compound	symmetry	system	method	remark	result	experiment
Cd$_{3}$Hg$_{2}$SSe$_{4}$	Imm2	-	HSE	-	calculated direct band gap 0.803 eV	-
BaCaAu2P2	C2/m	-	r²SCAN+SOC	-	calculated energy band gap 0.00 eV	-
Mn$_{2}$OsSn	F$\bar{4}$3m	-	HSE	-	incompressibility 147 GPa	-
Ag$_{2}$Br$_{6}$PTl	R$\bar{3}$	-	MACE-MPA-0 (machine-learned potential)	without LO-TO splitting	ω$_{max}$(Γ) 228 cm^-1	-
Rb2SrCd2S4	C2/m	-	SG4	-	volume per atom 28.1 Å³ per atom	-
F$_{6}$WZn	P312	-	r²SCAN	doubtful: a missing or small moment may come from starting with too little spin, or none	ΔH$_{f}$ -2.43 eV per atom	-
GaInTe	P3m1	+2% uniaxial strain parallel to [0001]	AM05	-	density of states within about 0.2 eV of the Fermi energy 0.332 states/eV per atom; Fermi-surface average of v$_{F}$ 8.413 10⁵ m/s	-
AuCu$_{3}$	P6$_{3}$/mmc	lattice parameters set to PdCu$_{3}$ values	r²SCAN	-	density of states within about 0.2 eV of the Fermi energy 0.304 states/eV per atom	-
C$_{4}$TaTi$_{2}$W	R3m	-	r²SCAN	-	volume per atom 10.4 Å³ per atom	-
Pt$_{2}$Si	Immm	-	rVV10	-	ΔH$_{f}$ -0.34 eV per atom	Pt2Si (I4/mmm): formation enthalpy -190 kJ/mol (298.15 K, calorimetry)
NbW4Mo	C2/m	+1.5% uniaxial strain along [010]	r²SCAN	-	cell parameter a 9.495 angstrom; lattice constant b 4.576 angstrom; lattice constant c 5.476 angstrom; ρ 15.75 g/cc; average nearest-neighbour interatomic distance 2.734 angstrom; minimum first-shell distance around Nb 2.738 angstrom	-
wurtzite TeZn	-	-	GW (G0W0 from r²SCAN)	-	calculated energy band gap 2.53 eV	TeZn (P63mc): band gap 2.3 eV (nanostructure, micro-photoluminescence of single nanowires at room temperature)
AgBiCd	P6$_{3}$mc	-	EV93	-	calculated energy band gap 0.00 eV	-
InO$_{8}$SbV$_{2}$	P2	lattice parameters set to BiSbV$_{2}$O$_{8}$ values	GGA-PBEsol	-	lowest optical phonon frequency at Γ (imaginary shown as negative) -64.73 cm^-1	-
Cu$_{2}$KNaSe$_{2}$	P$\bar{3}$m1	-3% isotropic strain within the (0001) plane	PET-OMAD-S+D3(BJ) (machine-learned potential)	without LO-TO splitting	ω$_{max}$(Γ) 276 cm^-1	-
Al$_{5}$As$_{3}$InP$_{3}$	P3m1	-	GGA-PBEsol	-	calculated energy band gap 0.57 eV	-
Al$_{3}$As$_{2}$P	P3m1	+0.8% isotropic strain within the (0001) plane	PET-OMat-S+D3(BJ) (machine-learned potential)	-	strain-induced change in total energy 1.459 meV per atom; mean biaxial stress (tension positive) 1.318 GPa	-
Hf2NbAu	P4/mmm	-	HSE	-	density of states within about 0.2 eV of the Fermi energy 0.797 states/eV per atom; Fermi-surface average of v$_{F}$ 4.732 10⁵ m/s	-
baddeleyite-type NOTa	-	+0.8% isotropic strain within the (010) plane	r²SCAN+D3(BJ)-ATM+SOC	-	volume per atom 10.7 Å³ per atom	unstrained NOTa (P21/c): volume 10.76 Å³/atom (diffraction)
AuMoTa$_{2}$	Fm$\bar{3}$m	-	EAM (force field)	-	volume per atom 18.0 Å³ per atom	-
BInNbTi$_{2}$	P4/mmm	-	GGA-PBEsol	-	ρλ figure of merit for basal-plane transport 16.11 10⁻¹⁶ Ω m²; ρλ along the c-axis 12.68 10⁻¹⁶ Ω m²; VRH Poisson's ratio 0.264; aggregate compressional wave velocity V$_{P}$ 6.304 km s⁻¹; transverse sound velocity v$_{t}$ of the polycrystalline aggregate 3.571 km s⁻¹; Debye temperature from elastic constants 468.7 K	-
Mg$_{3}$Pt$_{2}$Rh	P4/mmm	-	HSE	without LO-TO splitting	ω$_{max}$(Γ) 343 cm^-1	-
Li$_{3}$Nb$_{4}$	P6/mmm	-	GGA-PBEsol	doubtful	density of states within about 0.2 eV of the Fermi energy 1.038 states/eV per atom	-
GaPtTa	F$\bar{4}$3m	-	GGA-PBEsol	doubtful	direction-averaged optical dielectric constant 20.65; long-wavelength index of refraction (isotropic average) 4.545	-
ScRhPd2	P4/mmm	-	HSE	-	ΔH$_{f}$ -0.86 eV per atom	-
Sr2MgTeO6	C2/m	-	HSE	-	calculated energy band gap 4.58 eV	-
Nb2AsP	Pmc21	-	HISS	-	calculated energy band gap 0.00 eV	-
MoO$_{8}$V$_{2}$	Cmm2	+1% uniaxial strain parallel to [001]	GGA-PBEsol	-	volume per atom 13.0 Å³ per atom	unstrained MoO8V2 (Cmm2): volume 13.18 Å³/atom (diffraction)
GeSi7	Cm	-2.4% biaxial strain in the (001) plane	r²SCAN	-	volume per atom 19.8 Å³ per atom	-
BeHgMg$_{2}$Se$_{4}$	R3m	-	GGA-PBEsol	-	elastic tensor component C$_{13}$ 38.49 GPa; elastic tensor component C$_{33}$ 105.7 GPa; elastic tensor component C$_{44}$ 12.20 GPa; VRH Poisson's ratio 0.363; aggregate compressional wave velocity V$_{P}$ 3.867 km s⁻¹; transverse sound velocity v$_{t}$ of the polycrystalline aggregate 1.793 km s⁻¹	-
K2RuZnC6N6	Fm-3m	-	MACE-MPA-0 (machine-learned potential)	without LO-TO splitting	ω$_{max}$(Γ) 2169 cm^-1	-
Sb$_{2}$Se$_{2}$Te	R3m	-	r²SCAN0	doubtful: the step to a band edge, which was taken from another method's bands, may not hold here	calculated direct band gap 0.833 eV	-